Simulation summary

compound  symmetry  case  method  remark  result  lab value
UCdF₆  Fm3̄m, no. 225  -  r²SCAN+rVV10  -  computed E_gap 1.21 eV  -
MgTa2N4  Cmcm  -  r²SCAN+rVV10  -  shear modulus 105 GPa; E 272 GPa  -
Zn₂Y₃Li(0001) surface  P3̄m1, no. 164  -  DFT (r2SCAN)  -  surface energy per unit area 1.02 J/m^2  -
CaYCu4Si4  P4/mmm  (103) surface  BEEF-vdW, on RPBE's structures  -  E_ads(H) from BEEF-vdW -0.28 eV; E_ads(S) from BEEF-vdW -2.12 eV; ΔE_H* − ΔE_S* from BEEF-vdW 1.84 eV  -
Zr6NiGa2  P-62m  (11-20) surface  the study of adsorption in HSE06+D4 (starting from r²SCAN's structures)  -  H adsorption energy (HSE06+D4) -1.38 eV; N adsorption energy (HSE06+D4) -3.55 eV; ΔE_H* − ΔE_N* at the HSE06-D4 level 2.16 eV  -
B₁₃AsSe₁₄  R3, no. 146  spin polarisation off  r²SCAN+D4  -  formation energy -0.11 eV atom⁻¹  -
η2-AlCu(312̄) surface  C2/m, no. 12  -  DFT (r2SCAN)  -  E_vac − EF 4.36 eV  -
PtPd₆Ta  I4/mmm, no. 139  -  DFT (r2SCAN)  -  crystallographic density Dx 13.89 g/cm³; energy relative to competing phases 16 meV atom⁻¹; cohesive energy per atom 5.15 eV atom⁻¹; DOS at EF 0.39 per eV per atom  -
ZnGeAsP  I212121  -  DD-r²SCANH with spin-orbit coupling  -  computed E_gap 1.54 eV  -
La4Ga2O9  P21/c  -  hybrid DFT (HSE06)  -  cell volume per atom 16.3 Å^3/atom  volume = 16.34 Å³/atom (diffraction)
BiPbZnAs  R3m, no. 160  -  r²SCAN+rVV10  -  magnetic moment 0.00 μ_B/atom  -
NbNiTe5  Cmcm  -  r²SCAN+rVV10  -  formation energy -0.38 eV atom⁻¹  -
SnBe₂SiP₄  I4̄, no. 82  -  r²SCAN+rVV10  -  computed E_gap 1.14 eV  -
AlCo₃Mn₂  Cmmm, no. 65  -  DFT (r2SCAN)  42% if the elements aren't told apart  dominant facet family's share of the equilibrium crystal shape (ECS) area 18 %  -
α-MnB₂O₄  -  gap: HSE06, wavelength: 589, thickness: 500  r²SCAN+U with independent particles and HSE06's gap, at 589 nm  -  refractive index n at 589 nm (below the direct band gap) 1.77; Δn at 589 nm (for hν < direct Eg) 0.021  -
InSb₃Se₆  P2₁/m, no. 11  -  r²SCAN+rVV10  -  cell volume per atom 27.6 Å^3/atom  -